DFT results

| Crystal | Symmetry | System | Functional | Remark | Result | measured |
|---|---|---|---|---|---|---|
| Ir3Sn2Pb | R32 | - | r2SCAN | - | ΔH_f -0.10 eV per atom | - |
| HgMg3Se3Te | P3m1 | +2.4% biaxial strain parallel to (11-20) | r2SCAN | - | wavenumber of the lowest-lying optical phonon at the Brillouin zone centre (negative if imaginary) 24.83 cm^-1 | - |
| Cd5SeTe4 | R-3m | - | PBEsol | - | ΔH_f -0.30 eV per atom | - |
| SrCa2NAs | P4/mmm | - | r2SCAN | - | ΔH_f -1.21 eV per atom | - |
| Ti2SiPTe2 | P-4m2 | - | r²SCAN-L | - | density of states within about 0.2 eV of the Fermi energy 0.328 states/eV per atom | - |
| Ca3Cu2 | P-3m1 | - | PET-MAD-S 1.6 (machine-learned potential) | - | elastic tensor component C44 21.65 GPa; ν (Hill average) 0.330; speed of sound (longitudinal, polycrystalline) 4.141 km s⁻¹; transverse wave speed c_T in a polycrystalline solid 2.087 km s⁻¹; θ_D from elastic constants 233.5 K | - |
| ScAl5N6 | P3m1 | - | r2SCAN | - | unit-cell edge length a 3.162 Å; length of lattice vector c 15.28 Å; ρ 3.311 g cm⁻³; average nearest-neighbour interatomic distance 1.907 Å; shortest center-to-vertex distance in the Al coordination polyhedron 1.882 Å; longest Al–neighbour distance in the first coordination sphere 1.915 Å | - |
| Sn2SiGe2 | R3m | - | PET-OMat-S (machine-learned potential) | - | ΔH_f 0.11 eV per atom | - |
| ordered Sr0.5Ca0.5O | I41/amd | - | r2SCAN | - | wavenumber of the lowest-lying optical phonon at the Brillouin zone centre (negative if imaginary) 142.9 cm^-1; orientation-averaged phonon thermal conductivity at 300 K 7.756 W/(m·K); κ_L (⊥ c, 300 K) 7.720 W/(m·K); κ_ph ∥ c at 300 K 7.826 W/(m·K); mean κ_lat of the monoisotopic crystal at T = 300 K 7.782 W/(m·K) | - |
| Na6H4IBr | C2/m | - | optB88-vdW | doubtful | electron band mass 0.53 m_e | - |
| L12 TiPd3 | - | - | PBEsol | - | volume per atom 14.5 Å^3/atom | volume = 13.94 Å³/atom (diffraction) |
| SnPtS2TeSe | C2/m | under uniaxial strain of +1.2% in the [010] direction | r²SCAN+D3(BJ) | - | unit-cell edge length a 11.76 Å; cell length b 7.644 Å; length of lattice vector c 8.456 Å; ρ 6.699 g cm⁻³; average nearest-neighbour interatomic distance 2.503 Å; shortest center-to-vertex distance in the S coordination polyhedron 2.398 Å | - |